Simulation summary

compound; space group; system; method; result; expt.
scheelite-type calcium molybdenum oxide; No. 88; -; HSE06; calculated direct gap E_g,dir 4.827 eV; band gap = 4.76 eV (single crystal, optical absorption edge)
orthorhombic Ga3As2Sb; No. 36; (1 1 0) surface plane, 4.0 Å slab; LDA; ionization potential 5.46 eV; -